Simulation summary

Au2Al (I4/mcm), on the lattice of Au2In / hybrid DFT (HSE06) (remark: doubtful) / electronic density of states near the Fermi level (within about 0.2 eV): 0.271 states/eV per atom
CsSbCl6 (R-3), +2.4% biaxial strain in the (0001) plane, other dimensions held / hybrid DFT (HSE06) / theoretical lowest direct bandgap: 3.394 eV
Ba6Sr2MgCa3 (Imm2) / HSE12 / theoretical bandgap: 0.00 eV
NaBaYWO$_6$ (F-43m, cubic) / TPSS / theoretical lowest direct bandgap: 2.665 eV
Cd$_2$Sc$_2$O$_5$ (R3m, rhombohedral) / DFT (LDA) / theoretical lowest direct bandgap: 1.575 eV
CaGd$_2$InS (P4/mmm, tetragonal) / MS0 (remark: not the ground state) / E$_{form}$: -0.91 eV atom⁻¹
BaAg$_2$Te$_2$ (P-3m1, trigonal) / WC / theoretical lowest direct bandgap: 0.947 eV
zinc blende scandium mononitride / SCAN+rVV10 / volume: 14.5 Å3/atom; vs observed: ScN (Fm-3m): volume = 11.39 Å³/atom (diffraction)
Na$_3$TeF (Pm-3m, cubic) / r2SCAN+D3(BJ) / volume: 19.8 Å3/atom
La$_2$Ge$_2$Se (R-3m, rhombohedral), at a pressure of 8 GPa / mBEEF / volume: 23.4 Å3/atom
LuScO4 (Cm) / TM (remark: doubtful) / CBM effective mass: 1.62 m0
ordered Sn$_{0.125}$Ge$_{0.125}$Si$_{0.75}$ (P-42m, tetragonal), biaxially strained by -1.2% in the (001) plane / DFT-PBEsol (remark: without LO-TO splitting) / ω$_{max}$(Γ): 473 cm^-1